Calculated properties

Within r2SCAN meta-GGA, CsLuO2 (P21/m) is found to have an energy of formation of -2.83 eV per atom. Within r2SCAN meta-GGA, a platinum diphosphide(101) slab (Pnnm, #58) is found to have a work function of 5.30 eV. AgLaSi (I41md, #109) was studied in r2SCAN meta-GGA, where its energy of formation equals -0.57 eV per atom. Within r²SCAN+rVV10, the (111) surface of Sc2OsTl (Fm-3m) is found to have a surface energy of 1.52 J/m². Within DFT (PBEsol), B2 rhodium aluminide is found to have a density of 8.22 g/cm³ and a states at Fermi level of 0.23 per eV per atom. As measured, RhAl (Pm-3m) has a density of 8.1 g/cm³ (X-ray). Within r2SCAN meta-GGA, Si: the Si(001) surface with 1 Cl, 1 P, 1 Si and 2 H added, structure 748ef0 is found to have an energy from the start of -4.54 eV. Ge4Mg2O18TeZn5 (P3, #143) was studied in DFT (PBEsol), where its energy of formation equals -1.72 eV per atom. an AlCuSSe(101) slab (I212121, #24) was studied in r²SCAN+rVV10, where its electron affinity by the slab's functional equals 3.70 eV and its ionisation energy by the slab's functional equals 5.53 eV. Within r²SCAN+rVV10, (NH4)2Zn2P6O18·8H2O (P-1) is found to have a volume of 9.3 Å³ per atom. In the lab, it shows a volume of 9.66 Å³/atom (diffraction). Within r²SCAN+rVV10, a barium monouranate(110) slab (I41/a, #88) (remark: perhaps lowered by a distortion) is found to have a surface energy of 0.36 J/m². Within r2SCAN meta-GGA, Li3NaO4Si (P1, #1) is found to have a net moment of 0.00 μB per atom. ThSnI6 (P-31c) was studied in r²SCAN+rVV10, where its density equals 5.15 g/cm³, its energy above competing phases equals 1 meV/atom and its cohesive energy equals 3.39 eV/atom.